DFT results

Q: What does MS2 give for SbO2 [Fm-3m]?
A: The calculated band gap is 0.00 eV.
In the lab, SbO2 (phase not stated) shows an optical gap of 2.95 eV (UV spectroscopy).

Q: What does AM05 give for ZrGeO4 [Pmn21] (+1.5% biaxial strain in the (100) plane)?
A: The calculated band gap is 1.61 eV.

Task: estimate the optB88-vdW result for PdPbBi [I4mm].
Answer: calculated band gap 0.00 eV

Task: estimate the PBE result for a freestanding sheet of WMoSe2Te2.
Answer: calculated band gap 1.24 eV

Q: What does PBE0@PBE give for ordered MoS1.25Se0.75 [Pm]?
A: The calculated band gap is 1.81 eV.

Task: estimate the HSE06 result for ordered Rb0.6Na0.4Br [I4/mmm] (+4.5% biaxial strain in the (001) plane).
Answer: calculated band gap 4.82 eV

Task: estimate the PBE0@PBE result for Ge4SSe2Te [Pm] (-1% biaxial strain in the (001) plane).
Answer: calculated band gap 1.51 eV

Task: estimate the HSE03 result for AgFeF4 [Cmmm].
Answer: calculated band gap 1.97 eV

Task: estimate the GFN1-xTB (tight binding) result for WSSe [P-6m2] (P-6m2 order with 30% unlike pairs).
Answer: calculated band gap 1.26 eV
When WSSe (P3m1) is measured, the optical gap is 1.9 eV (film, 1 layer, 0 K, photoluminescence).

Q: What does PBEsol give for Pb2HfNbO6 [P4/mmm] (+0.5% uniaxial strain along [001])?
A: The calculated band gap is 0.00 eV.

Q: What does PBEsol give for ordered Sc0.5In0.5N [R-3m]?
A: The calculated band gap is 0.96 eV.

Q: What does HSE06 give for SnPbSeTe [R3m] (-3.6% uniaxial strain along [0001])?
A: The calculated band gap is 0.22 eV.

Q: What does PBE give for ordered MgS0.5Se0.5 [P3m1] (at 1 GPa)?
A: The calculated band gap is 2.84 eV.

Q: What does HSE06 give for ordered Si0.5Ge0.5 [I-4m2]?
A: The calculated band gap is 1.10 eV.
In the lab, Si0.5Ge0.5 (alloy, amorphous) shows an optical gap of 1.45 eV (film, hydrogenated a-Si,Ge:H, about 50 at.% Ge, glow discharge, Tauc plot).

Q: What does GLLB-SC give for HfTiO4 [I-4m2] (+3% uniaxial strain along [001])?
A: The calculated band gap is 4.58 eV.
In experiments on HfTiO4 (orthorhombic, Pbcn), the optical gap is 3.42 eV (nanostructure, nanocrystalline sputtered film, allowed indirect transition, optical transmission).

Task: estimate the PBE0@PBE result for Ge2As2Te5 [P-3m1] (remark: doubtful: the k-points may have missed a band edge, or a crossing of bands).
Answer: calculated band gap 1.05 eV

Task: estimate the PBE0@PBE result for hexagonal Ge2Sb2Te5 [P-3m1] (-1% uniaxial strain along [1-100]).
Answer: calculated band gap 0.95 eV
Experimentally, unstrained Ge2Sb2Te5 (hexagonal, P-3m1) has an optical gap of 0.5 eV.

Q: What does GW (G₀W₀@PBE) give for Y2InN3 [P-3m1]?
A: The calculated band gap is 1.94 eV.

Q: What does r2SCAN give for ordered Hf0.75Ti0.25N [P21/m]?
A: The calculated band gap is 0.00 eV.

Task: estimate the rev-vdW-DF2 result for BiGe2InTe5 [P3m1].
Answer: calculated band gap 0.16 eV

Task: estimate the HSE03 result for alpha-GeTe (-2% biaxial strain in the (0001) plane).
Answer: calculated band gap 0.23 eV
Experimentally, unstrained GeTe (R3m) has an optical gap of 0.8 eV (crystalline, approximate absorption edge, probably Burstein-shifted above the true gap).

Q: What does HSE06@PBE give for cubic perovskite CsPbBr3 (+1.5% biaxial strain in the (111) plane)?
A: The calculated band gap is 1.92 eV.

Task: estimate the HSE06@PBE result for In2GaAlS6 [R3].
Answer: calculated band gap 1.90 eV

Q: What does PBEsol give for HfTa2Nb2N5 [I4/mmm]?
A: The calculated band gap is 0.00 eV.